NiZrSi₂ (Pmn2₁, #31)
functional: GGA-PBE
cell volume per atom: 14.5 Å³/atom

ordered Cd₀.₄Zn₀.₆O (R3m, #160)
functional: SevenNet-l3i5 (machine-learned potential)
cell volume per atom: 14.1 Å³/atom

PbAs₂S₂Te₂ (R3̄m, #166)
functional: rVV10
cell volume per atom: 27.0 Å³/atom

ordered WS₁.₅Se₀.₅ (Cm, #8), +2% (100) biaxial strain
functional: GFN1-xTB (tight binding)
cell volume per atom: 17.9 Å³/atom

Si₂P₂O (Cmc2₁, #36), -2% (001) biaxial strain
functional: PBE+D4
cell volume per atom: 16.8 Å³/atom

In6GaAlAs8 (Pm)
functional: PET-OMAD-S (machine-learned potential)
cell volume per atom: 26.9 Å³/atom

Ti4Si3Ge (P2/m), -1.6% uniaxial strain along [001]
functional: GGA-PBEsol
cell volume per atom: 14.5 Å³/atom

TiMo₂HfO₈ (P2/m, #10)
functional: SevenNet-l3i5 (machine-learned potential)
cell volume per atom: 11.9 Å³/atom

NbHf₃C₂N₂ (Cm, #8)
functional: PET-MAD-S 1.6 (machine-learned potential)
cell volume per atom: 11.8 Å³/atom

AlGa₂BAs₄ (Pm, #6), under 1.5 GPa
functional: GGA-PBE
cell volume per atom: 20.7 Å³/atom

w-BN (P63mc), +0.8% biaxial strain in the (11-20) plane
functional: vdW-DF-cx
cell volume per atom: 6.0 Å³/atom
measured: unstrained BN (F-43m): volume = 5.91 Å³/atom (diffraction)

VO₂ (Imma, #74), ferromagnetic
functional: GGA-PBEsol
cell volume per atom: 15.6 Å³/atom
measured: VO2 (P21/c): volume = 9.79 Å³/atom (diffraction)

2H-SnS₂ (P3̄m1, #164), -0.5% (0001) biaxial strain
functional: vdW-DF-cx
cell volume per atom: 22.6 Å³/atom

Si₂VMo₂N₅ (R3m, #160), +1.5% [0001] uniaxial strain
functional: GGA-PBEsol
cell volume per atom: 8.8 Å³/atom

Ti₂SrBaO₆ (P4mm, #99), +1.6% (001) biaxial strain
functional: PET-MAD-S 1.6+D3(BJ) (machine-learned potential)
cell volume per atom: 12.5 Å³/atom

Nb₂TaN₃ (Cm, #8)
functional: PET-OMAD-S (machine-learned potential)
cell volume per atom: 10.7 Å³/atom